Crystal	Space group	System	Theory	Remark	Result	observed
BeCd2O3	Imm2	-	DFT-r2SCAN	-	lowest optical phonon at the zone centre (negative if imaginary) 66.31 cm⁻¹	-
Mg2Cd2Se2TeS	P1, triclinic	-	SevenNet-0+D3(BJ) (machine-learned potential)	-	volume 27.6 Å³/atom	-
CaAu2SiSTe3	Cm	-	AM05	-	volume 27.9 Å³/atom	-
TaPd2Pt intermetallic	P4/mmm, tetragonal	-	DFT-HSE06	-	density of states within about 0.2 eV of the Fermi level 1.056 states/eV per atom; mean Fermi velocity 2.830 10⁵ m/s	-
strontium calcium nickel carbide (SrCaNi2C2)	Fmmm, orthorhombic	-	PET-OMat-S (machine-learned potential)	-	volume 17.1 Å³/atom	-
hafnium zirconium tungsten nitride (HfZr3W4N4)	I4mm, tetragonal	-	r2SCAN+SOC	-	density of states within about 0.4 eV of the Fermi level 0.390 states/eV per atom	-
yttrium scandium sulfide (YSc3S4)	Pm-3m, cubic	-	mBEEF	-	density of states within about 0.4 eV of the Fermi level 0.539 states/eV per atom; energy of mixing from ScS and YS in the Fm-3m structure 25.96 meV/atom	-
Al5PSb4	I-4, tetragonal	-	DFT-PBEsol	-	transverse speed of sound in a polycrystal 2.812 km/s; elastic Debye temperature 310.1 K	-
Mg4Au3Ga intermetallic	P4/mmm, tetragonal	-	MS-B86bl	doubtful: it includes the strain energy of another functional's geometry	formation energy -0.54 eV/atom	-
lanthanum yttrium rhodium carbide (La2YRh3C6)	C2, monoclinic	-	DFT-HSE06	-	density of states within about 0.4 eV of the Fermi level 0.091 states/eV per atom; energy of mixing from YRhC2 and LaRhC2 in the Amm2 structure 14.28 meV/atom	-
beta-cristobalite SiO2	I-42d, tetragonal	under uniaxial strain of +3% in the [100] direction	DFT-HSE06	-	volume 16.1 Å³/atom	unstrained SiO2 (P3121): volume = 12.58 Å³/atom (diffraction)
potassium sodium silver oxide (K2NaAgO2)	P-4m2, tetragonal	-	DFT-r2SCAN	-	theoretical band gap 1.14 eV	-
potassium iridium oxide (KIrO2)	P6_3/mmc, hexagonal	-	WC	-	theoretical band gap 1.62 eV	-
Sr2CuAgAl4Si2	C2, monoclinic	-	DFT-PBEsol	doubtful: it relaxed to a cell whose proportions differ from the given one's by over 8%	longitudinal speed of sound in a polycrystal 5.678 km/s; transverse speed of sound in a polycrystal 3.405 km/s; elastic Debye temperature 416.3 K	-
L12 MnNi3	Pm-3m, cubic	(001)-plane biaxial strain: +0.8%	DFT-r2SCAN	-	net magnetic moment 1.39 μB/atom	unstrained MnNi3 (Cu3Au type (L1_2), Pm-3m): saturation moment per atom = 1.02 μB
Bi3SbO2Se4	Cm, monoclinic	-	r2SCAN+D3(BJ)-ATM	-	mean electronic relative permittivity 11.91; long-wavelength refractive index (mean over directions) 3.452	-